formula, symmetry, system, functional, remark, atomic volume [Å^3/atom], observed
SnSiO4, Cmmm, +1.6% uniaxial strain along [100], r²SCAN, -, 10.0, -
Zn7MgO8, Pm, -, GGA-PBE, -, 12.4, -
yttrium hafnate pyrochlore, -, uniaxially strained by +1% along [001], GGA-PBE, -, 13.3, -
PbSn2Si5, P-42m, -, SevenNet-0 (machine-learned potential), -, 26.5, -
BaLi4N2, I4_1/amd, -, PET-OMat-S (machine-learned potential), -, 15.2, -
Cu7Ag2NiPt2, Pmm2, "(001) biaxial strain, ε = +1%", LDA, -, 12.5, -
AlGaSc2O6, Cm, -, SevenNet-0 (machine-learned potential), -, 11.3, -
CaCuP, P63/mmc, -0.5% biaxial strain in the (0001) plane, GGA-PBEsol, doubtful: the cell may not be fully relaxed, 17.7, -
Nb2LiNaO6, R3, "(10-10) biaxial strain, ε = +1%", PET-OMAD-S (machine-learned potential), -, 11.5, -
disilicon dinitride oxide, Cmc2_1, "(001) biaxial strain, ε = +0.5%", GGA-PBE, -, 12.3, unstrained Si2N2O (Cmc21): volume = 11.76 Å³/atom (diffraction)
AgTi3, Pm-3m, "(001) biaxial strain, ε = -2%", GGA-PBE, -, 17.0, unstrained AgTi3 (P4/mmm): volume = 17.31 Å³/atom (diffraction)
orthorhombic zinc monoantimonide, Pbca, -, SevenNet-0 (machine-learned potential), -, 25.3, volume = 24.41 Å³/atom (diffraction)